DFT results

| Compound | Space group | System | Theory | Remark | Result | experiment |
|---|---|---|---|---|---|---|
| Pb₂ZrTiO₆ | #38 | - | LDA | - | unit-cell parameter a 3.987 Å; unit-cell edge length b 7.944 Å; lattice parameter c 8.248 Å; crystal density 8.257 g/cm^3; mean nearest-neighbour (NN) spacing 2.027 Å; min. Zr–1NN distance 1.970 Å | - |
| VMo₂Si₆ | #69 | +3% isotropic strain within the (100) plane | PBE | - | maximum distance from V to its first-shell neighbors 2.714 Å; strain perpendicular to the (100) plane -0.964 % | - |
| YIn₂GaAs₄ | #25 | - | PBE | - | mean density of states in a window of roughly ±0.2 eV centred on E_F 0.505 states/eV per atom | - |
| ZrSnO₄ | #7 | - | SCAN | - | m_h* (harmonic average over directions) 2.532 m_0 | - |
| CoTi2O4 | Fd-3m | - | PBEsol | - | magnetic moment per atom 0.20 μ_B/atom | - |
| Pb2P2O7 | P21/c | - | PBEsol | - | unit-cell parameter a 5.119 Å; unit-cell edge length b 10.16 Å; lattice parameter c 7.139 Å; crystal density 5.717 g/cm^3; mean nearest-neighbour (NN) spacing 1.661 Å; angle β between the conventional lattice vectors a and c 113.1 deg | Pb2P2O7 (P-1): density = 6.52 g/cm³ |
| half-Heusler TiNiSn | #216 | - | LDA | - | average volume per atom 16.3 A^3/atom | volume = 17.44 Å³/atom (diffraction) |
| InGa4P3Sb2 | Cm | on the lattice of InGa4As3Sb2 | PBEsol | - | mean nearest-neighbour (NN) spacing 2.490 Å; average P-site bond length (4 nearest neighbors) 2.493 Å | - |
| MgSnO₂ | #129 | - | r2SCAN+rVV10 | doubtful: it includes the strain energy of another functional's geometry | enthalpy of formation -2.01 eV/atom | - |
| ZrTi₃NbN₅ | #107 | - | r²SCAN | - | enthalpy of formation -1.78 eV/atom | - |
| PtGe | #216 | - | MACE-MPA-0 (machine-learned potential) | - | average volume per atom 21.8 A^3/atom | PtGe (Pnma): volume = 16.08 Å³/atom (diffraction) |
| eta-Hf₃N₂ | #166 | -2% isotropic strain within the (0001) plane | rev-vdW-DF2 | - | mean density of states in a window of roughly ±0.2 eV centred on E_F 0.333 states/eV per atom; elastic strain energy 16.31 meV atom⁻¹; average in-plane stress (tensile positive) -9.655 GPa | - |
| MnTe | P63/mmc | +1% biaxial strain in the (11-20) plane | LDA | - | magnetic moment per atom 0.00 μ_B/atom | - |
| YScGaN3 | P3m1 | - | PBE | - | average volume per atom 12.0 A^3/atom | - |
| In2Ga5AlN8 | P3m1 | -0.8% biaxial strain in the (0001) plane | PBE | - | unit-cell parameter a 3.265 Å; lattice parameter c 21.67 Å; crystal density 5.955 g/cm^3; mean nearest-neighbour (NN) spacing 1.972 Å; min. Al–1NN distance 1.878 Å; maximum distance from Al to its first-shell neighbors 1.968 Å | - |
| Hf₃TiSe₄Te₄ | - | two-dimensional structure | r²SCAN | - | theoretical E_g 0.00 eV | - |
| ZnSnN₂ | #160 | using the ZnGeN₂ cell parameters | PBE0 | - | theoretical minimum direct energy gap 0.799 eV | - |
| ZrCo₆Ge₄Si₂ | #187 | - | vdW-DF-cx | - | enthalpy of formation -0.46 eV/atom | - |
| InGa4P2Sb3 | R3m | - | PBEsol | - | unit-cell parameter a 4.198 Å; lattice parameter c 51.45 Å; crystal density 5.208 g/cm^3; mean nearest-neighbour (NN) spacing 2.490 Å | - |
| trigonal BaSi2 | P-3m1 | -3% biaxial strain in the (0001) plane | revPBE | - | average volume per atom 25.3 A^3/atom | unstrained BaSi2 (P-3m1): volume = 25.20 Å³/atom (diffraction) |
| Pb5S3Te2 | I4/mmm | +0.75% biaxial strain in the (110) plane | rev-vdW-DF2 | - | elastic strain energy 1.285 meV atom⁻¹; average in-plane stress (tensile positive) 0.865 GPa | - |
| SnSi₇ | #38 | +2% isotropic strain within the (001) plane | GFN1-xTB (tight binding) | - | average volume per atom 23.4 A^3/atom | - |
| BaSrTi2O6 | Cm | +1.5% biaxial strain in the (001) plane | PW91 | - | theoretical E_g 2.16 eV | Ba0.5Sr0.5TiO3 (alloy, Pm-3m): optical gap = 3.2 eV (film, spin-coated at 8000 rpm on Si, annealed at 850 C, Tauc plot from reflectance) |
| Ga₄As₃P | #215 | using the In₄As₃P cell parameters | PBEsol | doubtful; without LO-TO splitting | highest Γ-point phonon frequency 245 cm⁻¹ | - |